DFT results

Within r2SCAN+SOC, tetragonal NaLiCdSnTe4 in I-4 is found to have a mean atomic volume of 35.8 Å^3/atom. Cu5In in C2/m (+3% biaxial strain in the (001) plane) was studied in PBEsol, where its density of states within about 0.2 eV of the Fermi energy equals 0.320 states/eV per atom, its energy relative to the unstrained structure equals 14.83 meV atom⁻¹ and its ⟨σ_∥⟩ (tension positive) equals 5.483 GPa. Mo4WRu3 in I4/mmm was studied in HSE06 (remark: doubtful: it includes the strain energy of another functional's geometry), where its formation energy per atom equals 0.29 eV per atom. hexagonal SrNi2Zn3 in P6/mmm was studied in MS0, where its mean atomic volume equals 16.3 Å^3/atom. Within MACE-MPA-0 (machine-learned potential), orthorhombic Nb2WMo in Cmm2 is found to have a formation energy per atom of -0.04 eV per atom. Within r²SCAN, S in P42/mnm is found to have a density of states within about 0.2 eV of the Fermi energy of 0.513 states/eV per atom and a mean magnitude of the group velocity on the Fermi surface of 5.414 10⁵ m/s. orthorhombic WMoIrCo in Pmmm (-1.2% biaxial strain in the (001) plane) was studied in PBEsol (remark: without LO-TO splitting), where its ω_max(Γ) equals 242 cm^-1. monoclinic TaW2Ti in C2/m was studied in HSE06, where its mean atomic volume equals 16.4 Å^3/atom. Mg2HgP2 in P3m1 was studied in WC (remark: doubtful: it includes the strain energy of another functional's geometry), where its formation energy per atom equals -0.38 eV per atom. Within PBEsol, BaMgAu2Zn2 in C2/m is found to have a mean atomic volume of 21.9 Å^3/atom. Within r²SCAN, tetragonal Cu8Ge in I4/mmm is found to have a formation energy per atom of 0.01 eV per atom. Within r²SCAN, orthorhombic Ca2Pd3 in Immm is found to have a room-temperature resistivity of 10.8 uOhm cm. YPd2Sn in Fm-3m (at 2.5 GPa) was studied in PBEsol (remark: without LO-TO splitting), where its ω_max(Γ) equals 180 cm^-1. tetragonal Ga4P2AsSb in P-42m (on the lattice of In4P2AsSb) was studied in M08-HX, where its computed smallest direct gap equals 2.215 eV. KCuI2 in I-42d was studied in r²SCAN, where its computed band gap equals 1.98 eV. Within PBEsol, orthorhombic HfTiGe4 in Amm2 (-2.4% biaxial strain in the (001) plane) is found to have a density of states within about 0.2 eV of the Fermi energy of 0.323 states/eV per atom, an energy relative to the unstrained structure of 15.74 meV atom⁻¹ and a ⟨σ_∥⟩ (tension positive) of -6.676 GPa. cubic Au3SbSe4 in P-43m was studied in LDA, where its mean atomic volume equals 22.2 Å^3/atom. tetragonal SrRhGeSi2 in I4mm was studied in r²SCAN, where its mean atomic volume equals 18.7 Å^3/atom. tetragonal AgPdSn2 in P4/mmm was studied in r²SCAN, where its density of states within about 0.2 eV of the Fermi energy equals 0.376 states/eV per atom and its mean magnitude of the group velocity on the Fermi surface equals 8.146 10⁵ m/s. Within r2SCAN+D3(BJ), O1-NiO2 in P-3m1 (+1.2% shear strain between [1-100] and [0001]) is found to have a computed smallest direct gap of 1.535 eV. tetragonal Hf2Pt2TlSb in I-42d was studied in LDA (remark: doubtful: it includes the strain energy of another functional's geometry), where its formation energy per atom equals -0.81 eV per atom. Ni2Sn3 in P63/mmc was studied in PBEsol, where its density of states within about 0.2 eV of the Fermi energy equals 0.345 states/eV per atom, its polycrystalline shear modulus in the Voigt-Reuss-Hill approximation equals 50.03 GPa, its modulus of elasticity (Hill average) equals 130.1 GPa, its elastic modulus C11 equals 165.2 GPa, its elastic modulus C12 equals 88.49 GPa and its elastic modulus C13 equals 71.87 GPa. orthorhombic CdSiPBi in I2_12_12_1 was studied in PBEsol, where its polycrystalline shear modulus in the Voigt-Reuss-Hill approximation equals 21.96 GPa, its modulus of elasticity (Hill average) equals 58.10 GPa, its ν_H equals 0.323, its polycrystalline longitudinal sound velocity equals 3.726 km s⁻¹, its transverse wave speed c_T in a polycrystalline solid equals 1.907 km s⁻¹ and its Debye temperature derived from elastic moduli equals 214.3 K. Within PBEsol+D3(BJ), hexagonal CaAgSb in P6_3mc is found to have a mean atomic volume of 22.7 Å^3/atom. When CaAgSb (Pnma) is measured, the volume is 24.75 Å³/atom (diffraction).